With PBEsol, we obtain for BaAlInSe2Te2 (space group Ama2, No. 40) (remark: doubtful) an effective mass of electrons of 0.39 m0. Calculations on GaAl2As3 (space group I-4m2, No. 119) (+1.2% (110) biaxial strain) with PET-OMAD-S (machine-learned potential) yield an E_strain of 1.912 meV atom⁻¹ and an average in-plane stress (tensile positive) of 1.125 GPa. Calculations on ScZnGa5 (space group P4/mmm) (on the lattice of YZnGa5) with HISS yield a near-Fermi-level density of states (DOS, window half-width ≈ 0.2 eV) of 0.289 states/eV per atom. With r²SCAN, we obtain for CsIO3 (space group R3m) a volume per atom of 20.6 A^3/atom. In the lab, it shows a volume of 20.37 Å³/atom (296 K, diffraction).